Calculated properties

When Ge2 In2 N1 Y2 (space group I4/mmm, No. 139) is calculated with MS0, the density of states within about 0.2 eV of the Fermi level is 0.331 states/eV per atom.
We ran DFT (PBEsol) on Cl4 Cs2 O2 U1 (space group C2/m, No. 12) (remark: without LO-TO splitting) and found that its highest zone-center phonon frequency is 885 cm⁻¹. In experiments on it, the highest zone-centre phonon is 922 cm⁻¹ (infrared spectroscopy).
We ran HSE06 hybrid DFT on Al1 Ir1 Li1 Nb1 (space group F-43m, No. 216) and found that its computed band gap is 0.69 eV.
We ran DFT-LDA on Se4 Ti1 W1 (space group Cmmm, No. 65) and found that its computed band gap is 0.00 eV.
When Cl1 H1 O1 Sr1 (space group P3m1, No. 156) is calculated with optB88-vdW, the formation energy is -2.44 eV per atom.
When RuAs4 (space group C2221) is calculated with HSE12s+SOC, the computed band gap is 1.15 eV.
When Bi1 O1 Se1 (space group I4/mmm, No. 139) is calculated with PBEsol+D3(BJ) (remark: doubtful: the gap is so narrow that the bands may be inverted), the hole mass (harmonic mean over directions) is 0.138 m_e.
When Hf1 Se6 Ti1 V1 (space group Cm, No. 8) is calculated with r2SCAN+D3(BJ), the net magnetic moment is 0.14 μB per atom.
When Au1 P1 Te1 (space group Cm, No. 8) (+2.4% uniaxial strain along [010], other dimensions held) is calculated with PET-OMat-S (machine-learned potential) (remark: doubtful: it relaxed to a cell whose proportions differ from the given one's by over 8%), the energy relative to the unstrained cell is 5.741 meV/atom and the uniaxial stress, positive in tension is 2.999 GPa.
We ran DFT (PBEsol) on Al1 Ni4 Ti5 (space group P4/mmm, No. 123) and found that its volume is 13.7 Å³ per atom.
We ran PET-OMat-S (machine-learned potential) on Pd3 Pt3 Si8 (space group P2/m, No. 10) and found that its volume is 16.2 Å³ per atom.
We ran r2SCAN meta-GGA on Mn1 Ti1 W2 (space group P4/nmm, No. 129) (+2.4% biaxial strain in the (001) plane) and found that its volume is 15.0 Å³ per atom.
When FeCu2Al4 (space group R3m) (R3m order with 75% unlike pairs) is calculated with r2SCAN meta-GGA, the formation energy is -0.19 eV per atom.
We ran HSE06+D3(BJ) on TaSe2 (space group R3m) (at 6 GPa) and found that its volume is 18.9 Å³ per atom. Measurements on TaSe2 (P63/mmc) at ambient pressure find a volume of 21.75 Å³/atom (diffraction).
When Br1 Mn1 O1 (space group Pmmn, No. 59) is calculated with r2SCAN+rVV10, the density of states within about 0.2 eV of the Fermi level is 0.327 states/eV per atom, the spin polarisation near the Fermi level is 100 % and the largest spin moment on one atom is 3.594 μB.
We ran DFT-LDA on Sn3 Ta2 Te10 (space group P-3m1, No. 164) (remark: doubtful: it includes the strain energy of another functional's geometry) and found that its formation energy is -0.11 eV per atom.